{"formula": "Rb4MgP2", "sg": "R-3m", "xc": "WC", "calculated smallest direct gap [eV]": 0.579}
{"formula": "Pb2O3 (lead oxide)", "sg": "P2_1/c", "case": "uniaxial [100] strain of +3%", "xc": "HSE06", "calculated smallest direct gap [eV]": 2.164}
{"formula": "Al2As2GaInSb2", "sg": "Pm", "xc": "GW (G0W0@r2SCAN)", "calculated smallest direct gap [eV]": 0.866}
{"formula": "Na2ThAs2 (sodium thorium arsenide)", "sg": "P-3m1", "case": "under biaxial strain of +2.4% in the (11-20) plane, other dimensions fixed", "xc": "PBEsol", "calculated smallest direct gap [eV]": 1.477}
{"formula": "GePt2SiTi2", "sg": "R3m", "xc": "PBE0", "calculated smallest direct gap [eV]": 2.724}
{"formula": "MoW3O12 (molybdenum tungsten oxide)", "sg": "Pm", "case": "biaxially strained by +0.8% in the (001) plane", "xc": "HLE17", "calculated smallest direct gap [eV]": 1.302}
{"formula": "Ge2N4Zr", "sg": "R3m", "xc": "HSE06", "calculated smallest direct gap [eV]": 2.066}
{"formula": "cubic LiSbZn", "xc": "DD-r2SCANH", "calculated smallest direct gap [eV]": 1.535}
{"formula": "Pb5SSe3Te", "sg": "R3m", "xc": "HSE06", "calculated smallest direct gap [eV]": 0.889}
{"formula": "Na2AuBi", "sg": "Cmcm", "xc": "HSE06", "calculated smallest direct gap [eV]": 0.684}
{"formula": "BaCaS2", "sg": "R-3m", "case": "-0.8% biaxial strain in the (0001) plane", "xc": "PBEsol", "calculated smallest direct gap [eV]": 2.358}
{"formula": "Br4Cl2Rb2Te", "sg": "I4/m", "xc": "revPBE0", "calculated smallest direct gap [eV]": 3.925}
{"formula": "CdBeZn2O4 (cadmium beryllium zinc oxide)", "sg": "I-42m", "xc": "WC", "calculated smallest direct gap [eV]": 0.995}
{"formula": "GeSb2Se4", "sg": "R-3m", "xc": "PBE0", "calculated smallest direct gap [eV]": 0.976}
{"formula": "ferroelectric LiO3Ta", "sg": "R3c", "case": "under an applied pressure of 10 GPa", "xc": "r²SCAN", "calculated smallest direct gap [eV]": 4.627, "experimental value": "LiO3Ta (R3c) at ambient pressure: smallest direct gap = 4.9 eV (298 K)"}
{"formula": "ceria (CeO2)", "case": "[001], [110] shear strain component = +1.5%", "xc": "HSE06", "calculated smallest direct gap [eV]": 3.645, "experimental value": "unstrained CeO2 (cubic fluorite, Fm-3m): smallest direct gap = 3.27 eV (powder, UV-vis absorption)"}